We ran r²SCAN on monoclinic hafnium selenide (HfSe2) (space group P2_1/c) and found that its cell length a is 6.390 Å, its b is 6.682 Å, its lattice constant c is 6.633 Å, its ρ is 7.987 g cm⁻³, its mean nearest-neighbour distance is 2.663 Å and its angle β between the conventional lattice vectors a and c is 98.91 °. Experimentally, HfSe2 (P-3m1) has a density of 7.46 g/cm³.
When Ca3Tl3SeS2Cl3 (space group Cm) (-2% uniaxial strain along [100]) is calculated with r²SCAN+rVV10, the cell length a is 6.919 Å, the b is 12.29 Å, the lattice constant c is 8.180 Å, the ρ is 4.888 g cm⁻³, the mean nearest-neighbour distance is 2.829 Å and the minimum first-shell distance around Se is 2.895 Å.
When rhombohedral intermetallic Cr3Co4Zn (space group R-3m) is calculated with r²SCAN, the cell length a is 3.987 Å, the lattice constant c is 19.65 Å, the ρ is 8.414 g cm⁻³ and the mean nearest-neighbour distance is 2.416 Å.
When tetragonal cadmium sulfide (CdS) (space group P4_2/mnm) is calculated with r²SCAN, the cell length a is 7.129 Å, the lattice constant c is 4.197 Å, the ρ is 4.500 g cm⁻³ and the mean nearest-neighbour distance is 2.516 Å. When CdS (phase not stated) is measured, the density is 4.82 g/cm³ (single crystal, hexagonal, class 6mm).
We ran r²SCAN on orthorhombic SrLaAuSTe2 (space group Cmcm) (+1.6% biaxial strain in the (001) plane) and found that its cell length a is 4.486 Å, its b is 14.89 Å, its lattice constant c is 10.81 Å, its ρ is 6.536 g cm⁻³, its mean nearest-neighbour distance is 2.824 Å and its minimum first-shell distance around Au is 2.678 Å.
When tetragonal SnGe4C (space group I-4m2) (at 3 GPa) is calculated with r²SCAN, the cell length a is 3.799 Å, the lattice constant c is 16.55 Å, the ρ is 5.858 g cm⁻³ and the mean nearest-neighbour distance is 2.296 Å.
When BaAu2SnS2Se2 (space group C2) is calculated with HSE06, the cell length a is 10.57 Å, the b is 8.281 Å, the lattice constant c is 6.690 Å, the ρ is 6.287 g cm⁻³, the mean nearest-neighbour distance is 2.486 Å and the angle β between the conventional lattice vectors a and c is 128.1 °.
When monoclinic CsSnF2Br (space group Cm) (+0.75% uniaxial strain along [010]) is calculated with PBEsol, the cell length a is 7.013 Å, the b is 7.186 Å, the lattice constant c is 6.014 Å, the ρ is 4.107 g cm⁻³, the mean nearest-neighbour distance is 2.408 Å and the minimum first-shell distance around Sn is 2.060 Å.
We ran r²SCAN on hexagonal Ga2S3 (+1% biaxial strain in the (0001) plane) and found that its cell length a is 6.542 Å, its lattice constant c is 18.08 Å, its ρ is 3.503 g cm⁻³, its first-shell Ga bond distance (max.) is 2.343 Å and its strain perpendicular to the (0001) plane is -0.340 %. Measurements on unstrained Ga2S3 (Cc) find a density of 3.65 g/cm³ (298 K). Measurements on unstrained Ga2S3 (P61) find a = 6.385, c = 18.04 Å (diffraction structure determination).
We ran r²SCAN on monoclinic ordered Ta5Mo0.5W0.5 (space group C2/m) (+1.5% biaxial strain in the (001) plane) and found that its cell length a is 5.795 Å, its b is 9.362 Å, its lattice constant c is 8.392 Å, its ρ is 16.23 g cm⁻³, its mean nearest-neighbour distance is 2.774 Å and its minimum first-shell distance around Mo is 2.747 Å.
When monoclinic zinc cadmium tin oxide (ZnCdSn3O8) (space group Cm) (+0.5% uniaxial strain along [010]) is calculated with r²SCAN, the cell length a is 10.25 Å, the b is 6.265 Å, the lattice constant c is 5.403 Å, the ρ is 6.476 g cm⁻³, the mean nearest-neighbour distance is 2.049 Å and the minimum first-shell distance around Sn is 2.015 Å.
When titanite-type CaGe2O5 (space group C2/c) (-1% uniaxial strain along [010]) is calculated with r²SCAN, the cell length a is 6.579 Å, the b is 8.699 Å, the lattice constant c is 6.907 Å, the ρ is 4.852 g cm⁻³, the mean nearest-neighbour distance is 1.834 Å and the minimum first-shell distance around Ge is 1.749 Å. As measured, unstrained CaGe2O5 (phase not stated) has a density of 4.86 g/cm³.
When Ca4TeSeF4 (space group Cmmm) is calculated with HSE06, the cell length a is 5.491 Å, the b is 12.41 Å, the lattice constant c is 5.493 Å, the ρ is 3.928 g cm⁻³, the mean nearest-neighbour distance is 2.525 Å and the minimum first-shell distance around F is 2.334 Å.
We ran r²SCAN on monoclinic calcium sulfide (Ca6S5) (space group C2/m) and found that its cell length a is 6.955 Å, its b is 12.05 Å, its lattice constant c is 6.956 Å, its ρ is 2.423 g cm⁻³, its mean nearest-neighbour distance is 2.840 Å and its angle β between the conventional lattice vectors a and c is 109.5 °.
When SrLaPSe (space group R3m) (+1.6% biaxial strain in the (0001) plane) is calculated with r²SCAN, the cell length a is 4.433 Å, the lattice constant c is 21.26 Å, the ρ is 4.633 g cm⁻³, the mean nearest-neighbour distance is 3.060 Å, the minimum first-shell distance around Se is 3.164 Å and the first-shell Se bond distance (max.) is 3.187 Å.
When Ta4WC2N3 (space group P3m1) is calculated with r²SCAN, the cell length a is 2.953 Å, the lattice constant c is 14.37 Å, the ρ is 14.91 g cm⁻³ and the mean nearest-neighbour distance is 2.205 Å.